DFT results

With TPSS, we obtain for rhombohedral NaInO$_2$ (space group R$\bar{3}$m) (-0.8% uniaxial strain parallel to [1$\bar{1}$00]) a calculated smallest direct gap of 2.267 eV. Experimentally, unstrained NaInO2 (rhombohedral delafossite, R-3m) has a band gap of 3.9 eV (powder, diffuse reflectance spectroscopy).

With rev-vdW-DF2, we obtain for orthorhombic CTe$_2$ (space group Cmce) a calculated smallest direct gap of 0.547 eV.

Calculations on KLaHfTiO6 (space group F-43m) with PBEsol yield a calculated smallest direct gap of 2.397 eV.

With r2SCAN, we obtain for Cs2Rb2AgAuP2 (space group C2) (+3.6% shear strain between [010] and [100]) a calculated smallest direct gap of 1.247 eV.

Calculations on monoclinic Hf$_2$PtS$_2$Se$_4$ (space group Cm) (under uniaxial strain of +2% in the [001] direction, other dimensions fixed) with OFR2 yield a calculated smallest direct gap of 1.070 eV.

With HSE06+D3, we obtain for chloranil (C$_6$Cl$_4$O$_2$) a calculated smallest direct gap of 2.630 eV.

With HSE06, we obtain for tetragonal La$_2$CdZnP$_2$O$_2$ (space group P$\bar{4}$m2) a calculated smallest direct gap of 1.839 eV and a directionally averaged hole effective mass (harmonic mean) of 0.418 m_0.

With M05-2X, we obtain for triclinic InGaV$_2$O$_8$ (space group P$\bar{1}$) a calculated smallest direct gap of 6.714 eV.

With HSE06+D3(BJ), we obtain for C3H6N8 (space group P-1) (at 3 GPa) a calculated smallest direct gap of 5.263 eV.

Calculations on tetragonal CsHI$_2$ (space group I4/mcm) (-0.5% uniaxial strain parallel to [100]) with HSE06 yield a calculated smallest direct gap of 4.844 eV, a directionally averaged hole effective mass (harmonic mean) of 0.984 m_0, a strain-induced change in total energy of 0.030 meV atom⁻¹ and a uniaxial stress (+ tensile, − compressive) of -0.044 GPa.

With MVS, we obtain for orthorhombic Hg$_3$Be$_2$Se$_4$Te (space group Imm2) a calculated smallest direct gap of 1.189 eV.

Calculations on triclinic C$_{15}$H$_{15}$N$_3$O$_2$ (space group P$\bar{1}$) (3 GPa) with HISS yield a calculated smallest direct gap of 2.144 eV and a directionally averaged hole effective mass (harmonic mean) of 1.908 m_0.

Calculations on rhombohedral NiPbH$_6$ (space group R$\bar{3}$m) (+1.2% biaxial strain parallel to (10$\bar{1}$0)) with TPSSh yield a calculated smallest direct gap of 3.109 eV.

Calculations on rhombohedral Cd$_3$Be$_2$Se$_4$Te (space group R3m) with HISS yield a calculated smallest direct gap of 1.252 eV.

With HSE06, we obtain for tetragonal ZnAc$_2$O$_4$ (space group I4/mmm) (-0.5% biaxial strain parallel to (001)) a calculated smallest direct gap of 4.364 eV, a strain-induced change in total energy of 0.658 meV atom⁻¹ and an avg. in-plane stress (+ = tension) of -1.279 GPa.

Calculations on monoclinic SnIBr$_2$ (space group C2/m) with GLLB-SC yield a calculated smallest direct gap of 3.502 eV.

With HSE06, we obtain for orthorhombic HfO$_2$ (space group Pmn2$_1$) a calculated smallest direct gap of 5.842 eV. Experiment gives HfO2 (phase not stated) a smallest direct gap of 5.9 eV.

Calculations on CsLaSTe (space group R3m) with HSE06 yield a calculated smallest direct gap of 2.838 eV.

With revPBE0, we obtain for trigonal GaS (space group P$\bar{3}$m1) a calculated smallest direct gap of 3.426 eV. Experiment gives GaS (P63/mmc) a smallest direct gap of 2.79 eV (powder, diffuse reflectance).

Calculations on AsOF (space group P21) with HSE06+D3(BJ) yield a calculated smallest direct gap of 5.648 eV.

With HSE06, we obtain for tetragonal MgB$_2$O$_4$ (space group I4/m) a calculated smallest direct gap of 6.708 eV.

With B3PW91, we obtain for C4H9NO4Se (space group Pc) (at 1.5 GPa) a calculated smallest direct gap of 5.524 eV.

With HSE06, we obtain for rhombohedral KLiNb$_2$Se$_6$ (space group R3) a calculated smallest direct gap of 1.460 eV.

With rVV10, we obtain for C6H6BIO2 (space group P-1) (at 0.5 GPa) a calculated smallest direct gap of 2.974 eV.